formula, symmetry, case, observed, theory, remark, result
SrNi2B2C, I4/mmm, "(112) surface, no spin", -, DFT (r2SCAN), -, work function 3.51 eV
"SiO2: α-quartz with 1 C, 2 O and 1 H added, and 1 Si removed, in charge state +1, structure 3849d6", -, -, -, our DFT code (PBEsol), -, energy from the start -1.11 eV
LiIr intermetallic, "P63/mmc, No. 194", -, -, r²SCAN+rVV10, -, energy of formation -0.20 eV per atom
sodium tin sulfide (Na4SnS4), "P-421c, No. 114", -, "Na4SnS4 (tetragonal, second modification): band gap = 3.25 eV", r²SCAN+rVV10, -, theoretical band gap 2.61 eV
thallium actinium iodide (TlAc2I2), "R-3m, No. 166", -, -, vdW-DF3-opt2, -, volume 42.0 Å³ per atom
BaTh3Au2 intermetallic, "P4/mmm, No. 123", -, -, DFT (r2SCAN), -, density 11.26 g/cm³; energy above competing phases 0 meV/atom; cohesive energy 4.94 eV/atom; states at Fermi level 0.90 per eV per atom
PbS2, R-3m, -, -, r²SCAN+rVV10, -, volume 24.9 Å³ per atom
Ra5Nb2O9(O2), "Cm, No. 8", -, -, DFT (r2SCAN), -, net moment 0.00 μB per atom
SiO2(1 nm)/HfO2(2.2 nm)/MoC heterostructure whose capping plane includes 2 Y and whose contact plane includes 3 Ta and 1 Ti atoms, -, -, -, Tsu-Esaki tunnelling with the PBEsol/HSE06 barrier and PBEsol band mass, -, log10 of the gate leakage -6.71 A/cm²
SrThPt2 intermetallic, "Pmmn, No. 59", (001) face, -, r²SCAN+rVV10, -, surface energy 0.59 J/m²
Zr2SiAs3, "Pmc21, No. 26", -, -, DFT (r2SCAN), -, theoretical band gap 0.00 eV
"Ge, doped with 10^20.44 cm⁻³ Ga, grown at 900 °C", -, -, -, "HSE (25% exact exchange in Si, 33% in Ge) defect energies with mass action", -, log10 of the holes per cm³ 20.44
"NV⁻ in 3C-SiC with cap Ge+Ge+Ge at (−2, −2, +1.5)% strain", -, -, -, r²SCAN with broken-symmetry determinants, -, zero-spin state above the triplet 0.20 eV
BaTa2O3(AsO4)2, "R-3c, No. 167", "neutral Vac_O, O-rich chemical potentials", -, DFT (r2SCAN), -, defect formation energy 2.02 eV
WIr3 intermetallic, "Pm-3m, No. 221", -, -, DFT (PBE), -, density 21.38 g/cm³; energy above competing phases 74 meV/atom; cohesive energy 7.88 eV/atom; states at Fermi level 0.70 per eV per atom
LaSCl, "R-3m, No. 166", -, LaSCl (Pbcm): volume = 28.01 Å³/atom (diffraction), r²SCAN+rVV10, -, volume 26.8 Å³ per atom
Li2PdAu intermetallic, "Fm-3m, No. 225", (311) face, -, DFT (r2SCAN), -, surface energy 1.07 J/m²
ScZrO2Br2, "Pmm2, No. 25", -, -, HSE06+D3, -, energy of formation -2.65 eV per atom
mixed H/SH-terminated Si(111) (H:SH = 2:1), -, -, -, our DFT code (LDA), counted from the hydrogen-terminated face, added surface stress 0.154 N/m
tungsten silicide (WSi), "P4/nmm, No. 129", (001) face, -, DFT (PBE), -, work function 4.17 eV
terbium copper silicide (Tb3Cu4Si4), "Immm, No. 71", -, -, DFT (r2SCAN), -, density 7.58 g/cm³; energy above competing phases 14 meV/atom; states at Fermi level 0.20 per eV per atom
CuTcO4, Cmcm, -, -, r²SCAN+rVV10, -, volume 12.6 Å³ per atom
yttrium aluminum germanide (YAlGe), "Cmcm, No. 63", (130) face, -, DFT (r2SCAN), -, work function 3.95 eV
sodium tantalum telluride (NaTaTe2), "P63/mmc, No. 194", -, -, hybrid DFT (HSE06), -, theoretical least direct gap 1.14 eV
"Si: silicon with 3 B added and 1 Si removed, in charge state −1, structure 55c7c5", -, -, -, our DFT code (PBEsol), -, energy from the start -0.88 eV
actinium copper aluminum silicide (AcCuAlSi2), "I4mm, No. 107", (100) face, -, DFT (r2SCAN), -, work function 3.72 eV
CN-terminated Ge(111) at a strain of +0.7%, -, -, -, DFT (PBEsol), -, grafting energy 0.284 eV per site
Pt3Al intermetallic, "Fm-3m, No. 225", "(311) face, a different cut", -, DFT (r2SCAN), perhaps lowered by a distortion, surface energy 1.33 J/m²
potassium gold sulfide (KAuS2), "P4/mbm, No. 127", -, -, hybrid DFT (HSE06), -, theoretical band gap 1.98 eV
LiLa2Ru intermetallic, "Fm-3m, No. 225", (111) face, -, r²SCAN+rVV10, -, surface energy 0.95 J/m²
"WSe2, doped with 10^18 cm⁻³ Ta, grown at 600 °C with anion share 0.7", -, -, -, VASP (PBEsol with hybrid band edges), "in holes, at the solubility limit", log10 of the doping limit per cm³ 19.82
"CuGaO2, doped with 10^19.6 cm⁻³ Mg, grown at 350 °C with anion share 0.6 and copper share 1", -, -, -, our DFT code (r²SCAN), an upper limit, log10 of the compensating charge per cm³ 12